DFT results

Al<sub>4</sub>Pt<sub>2</sub>Ti (#166), (11-20) biaxial strain, ε = +0.75% by DFT (r2SCAN) => volume 15.9 Å³ per atom
Li<sub>3</sub>GaN<sub>2</sub> (lithium gallium nitride) (#206), (110) biaxial strain, ε = -1% by DFT (PBEsol) => volume 8.9 Å³ per atom; vs experiment: unstrained Li3GaN2 (Ia-3): volume = 9.20 Å³/atom (diffraction)
Bi<sub>5</sub>InBa<sub>2</sub> (#107), ε_[110] = -1.2%, uniaxial by hybrid DFT (HSE06) => volume 34.0 Å³ per atom
Ti<sub>3</sub>TaC<sub>2</sub>Ge<sub>2</sub> (#25), ε_[001] = +0.8%, uniaxial by DFT (r2SCAN) => volume 14.4 Å³ per atom
Fe6IrGa (R-3m) by DFT (PBEsol) => volume 11.8 Å³ per atom
ZrSi2 (Cmcm) by MACE-MPA-0 (machine-learned potential) => volume 16.7 Å³ per atom; vs experiment: volume = 16.71 Å³/atom (diffraction)
GeSi5 (P-3m1), -2% uniaxial strain along [0001] by DFT (r2SCAN) => volume 20.2 Å³ per atom
CuPd<sub>2</sub>Ta (#139) by DFT (r2SCAN) => volume 14.5 Å³ per atom
antifluorite rubidium(I) oxide by SCAN => volume 25.5 Å³ per atom; vs experiment: volume = 25.52 Å³/atom (diffraction)
tetragonal strontium tin oxide (#140), (001) biaxial strain, ε = +1.5% by hybrid DFT (HSE06) => volume 13.5 Å³ per atom; vs experiment: unstrained SrSnO3 (Pnma): volume = 13.07 Å³/atom (diffraction)
SrCsCO<sub>3</sub>F (#187) by hybrid DFT (HSE06) => volume 17.9 Å³ per atom
CuAgCl<sub>6</sub> (#148), external pressure of 4.5 GPa by DFT (PBEsol) => volume 19.0 Å³ per atom
orthorhombic copper zinc germanium sulfide (Cu2ZnGeS4) (Ama2) by DFT (r2SCAN) => volume 18.5 Å³ per atom
Sn<sub>2</sub>Rh (#64), ε_[100] = -1%, uniaxial by DFT (r2SCAN) => volume 20.4 Å³ per atom; vs experiment: unstrained Sn2Rh (I4/mcm): volume = 19.25 Å³/atom (diffraction)
weberite-type CrNiNa<sub>2</sub>F<sub>7</sub>, (001) biaxial strain, ε = -0.5% by SevenNet-l3i5+D3(BJ) (machine-learned potential) => volume 12.6 Å³ per atom; vs experiment: unstrained CrNiNa2F7 (Imma): volume = 12.37 Å³/atom (diffraction)
AuPd<sub>2</sub>V (#123) by DFT (PBEsol) => volume 14.7 Å³ per atom
Sn<sub>2</sub>HgCdCu<sub>4</sub>Te<sub>8</sub> (#38), external pressure of 2 GPa by PET-OMAD-S (machine-learned potential) => volume 28.5 Å³ per atom
MgNa<sub>2</sub>IBr<sub>3</sub> (#71), external pressure of 1.5 GPa by hybrid DFT (HSE06) => volume 30.7 Å³ per atom
CoAg (P21/m) by EAM (force field) (remark: doubtful) => volume 14.3 Å³ per atom
YCa<sub>2</sub>Te<sub>3</sub> (#164) by DFT (r2SCAN) => volume 31.1 Å³ per atom
LiLuF<sub>4</sub> (lutetium lithium fluoride) (#88) by DFT (PBEsol) => volume 11.5 Å³ per atom
Mo<sub>4</sub>SSe<sub>3</sub>Te<sub>4</sub> (#8) by r2SCAN+rVV10 => volume 23.0 Å³ per atom
Hf2Ti2BiSb (I4mm) by PET-MAD-S 1.6 (machine-learned potential) => volume 20.6 Å³ per atom
GaNi<sub>2</sub>Pt (#119) by MACE-MPA-0 (machine-learned potential) => volume 12.8 Å³ per atom